Compound; Symmetry; Case; Method; Result; observed
LaFe3Si2; #191; -1.2% biaxial strain in the (0001) plane; rSCAN; volume 15 Å^3/atom; -
ordered Sc0.5Al0.5N; #156; +2.4% uniaxial strain along [11-20]; DFT-PBE; "ΔE vs. the undeformed cell 3.676 meV per atom; σ (uniaxial, tension positive) 3.859 GPa"; -
ScGe2SbTe5; P3m1; -; rev-vdW-DF2; volume 29 Å^3/atom; -
ZrSe2; P42/nmc; -; HSE06@PBE; calculated smallest direct gap 1.505 eV; ZrSe2 (P-3m1): smallest direct gap = 1.61 eV
Pb2HfTiO6; I4mm; +2% biaxial strain in the (100) plane; DFT-r2SCAN; "lattice parameter c 8.399 Å; mass per unit volume 8.975 g/cm^3; mean distance to the closest neighbouring atom 2.060 Å; distance from hafnium to the closest atom in its first coordination shell 1.936 Å; maximum first-shell Hf–neighbour separation r_max 2.386 Å; strain component in the direction normal to (100) -1.278 %"; -
V2AlC MAX phase; #194; +3% uniaxial strain along [0001], other dimensions held; PET-OMat-S (machine-learned potential); "ΔE vs. the undeformed cell 9.774 meV per atom; σ (uniaxial, tension positive) 8.578 GPa"; -
ordered GaP0.5As0.5; #8; +3% uniaxial strain along [100]; DFT-PBEsol; "a 15.00 Å; lattice constant b 3.895 Å; lattice parameter c 9.265 Å; mass per unit volume 4.697 g/cm^3; mean distance to the closest neighbouring atom 2.387 Å; distance from phosphorus to the closest atom in its first coordination shell 2.361 Å"; -
PbTiTa2Se8; #8; -; DFT-PBEsol; "a 18.62 Å; lattice constant b 4.992 Å; lattice parameter c 6.898 Å; mass per unit volume 6.514 g/cm^3; mean distance to the closest neighbouring atom 2.460 Å; interaxial angle β in the conventional cell 96.90 degrees"; -